DFT results

GeBi2Te4, nanosheet; HSE06; calculated band gap 0.6 eV
Ta2O5 (space group I4/mmm), at 5 GPa; HSE06@PBE; calculated band gap 3.5 eV; vs experimental value: Ta2O5 (phase not stated) at ambient pressure: band gap 3.9 eV
tetragonal ordered Cd0.5Hg0.5Se (space group P-4m2), (001) biaxial strain, ε = -0.5%; HSE06; calculated band gap 0.6 eV
rhombohedral Tl6TeO6 (space group R-3), ε_[1-100] = +2.25%, uniaxial; HSE06@PBE; calculated band gap 2.3 eV
tetragonal ordered Hf0.5Zr0.5Ge0.5Si0.5O4 (space group I-4); HSE06@PBE; calculated band gap 6.1 eV
rhombohedral ordered Sn0.5Ge0.5S0.5Se0.5 (space group R3m); WC; calculated band gap 0.3 eV
rhombohedral ordered In0.4Al0.6N (space group R-3m), (0001) biaxial strain, ε = +1.2%; GGA-PBE; calculated band gap 1.9 eV
monoclinic TaSbV2O10 (space group Pm); HSE06; calculated band gap 2.8 eV
SnSSe, nanosheet, +2.4% equibiaxial in-plane strain; HSE06@PBE; calculated band gap 1.8 eV
ordered W0.5Mo0.5SSe, nanosheet, uniaxial Δa/a0 = +1.6%, with a the shortest lattice vector; HSE06; calculated band gap 1.9 eV
TaSbSe5 (space group Pm), at 1 GPa; PBE0; calculated band gap 0.0 eV
monoclinic ordered Ge0.25Si0.75O2 (space group P2/m); PBE0@PBE; calculated band gap 6.3 eV
rhombohedral GaP (space group R-3m); GGA-PBEsol; calculated band gap 0.7 eV; vs experimental value: GaP (F-43m): band gap 2.27 eV
β-Ga2O3 (space group C2/m); GGA-PBEsol; calculated band gap 2.2 eV; vs experimental value: band gap 4.9 eV (bulk)
HfZrSi2O8 (space group I-4m2), -3% biaxial strain in the (001) plane; HSE06@PBE; calculated band gap 7.2 eV
monoclinic ZnSiO3 (space group C2/m); HSE06@PBE; calculated band gap 4.8 eV
Cu2FeSnS4 (space group Fmm2); GGA-PBE (remark: doubtful: so small a gap may close between the k-points); calculated band gap 0.0 eV; vs experimental value: Cu2FeSnS4 (tetragonal stannite, I-42m): band gap 1.39 eV (powder, UV-Vis-NIR absorption)
monoclinic Al3GaIn2N6 (space group Cm), +1.5% biaxial (001) strain at constant perpendicular cell length; GGA-PBE; calculated band gap 1.3 eV
rhombohedral InScO3 (space group R3c), (10-10) biaxial strain, ε = +0.75%; GGA-PBEsol; calculated band gap 2.8 eV
MnCoNi6 (space group P4/mmm), +1.6% biaxial strain in the (001) plane; LAK; calculated band gap 0.0 eV
beta-K2CO3, ε_[010] = +1.5%, uniaxial; HSE06@PBE; calculated band gap 5.9 eV
α-NiS (space group P63/mmc), +2.4% biaxial strain in the (0001) plane, other dimensions held; GGA-PBE; calculated band gap 0.0 eV; vs experimental value: unstrained NiS (hexagonal NiAs-type, low-temperature phase, P63/mmc): band gap 0.15 eV (single crystal, optical reflectivity)
monoclinic ordered SnS0.6Se1.4 (space group Cm), under +4.5% shear between [010] and [100]; PBE+D3(BJ); calculated band gap 0.5 eV
cubic HgCa2Sb (space group Fm-3m), +3% biaxial (111) strain at constant perpendicular cell length; LAK; calculated band gap 0.0 eV
tetragonal GaCaLiP2 (space group I-4m2); HSE06@PBE; calculated band gap 1.2 eV
cubic ordered BaZr0.5Hf0.5O3 (space group Fm-3m); SCAN; calculated band gap 3.9 eV
tetragonal ordered Mg0.5Hg0.25Zn0.25O (space group P4/mmm); HSE03; calculated band gap 0.0 eV
tetragonal W2NbGe3Si3 (space group I4mm), (100) biaxial strain, ε = -2%; r2SCAN+rVV10; calculated band gap 0.0 eV
NbWSe4 (space group P-3m1), -1.6% biaxial strain in the (0001) plane; GFN1-xTB (tight binding); calculated band gap 0.0 eV
MoSnNb2S8, nanosheet, uniaxial Δa/a0 = +3.2% at fixed transverse dimensions, with a the shortest lattice vector; GGA-PBEsol; calculated band gap 0.0 eV
hexagonal Co2Ge; r²SCAN; calculated band gap 0.0 eV; vs experimental value: band gap 0 eV (hexagonal, metallic, no gap)
GaS, sheet; GGA-PBE; calculated band gap 2.3 eV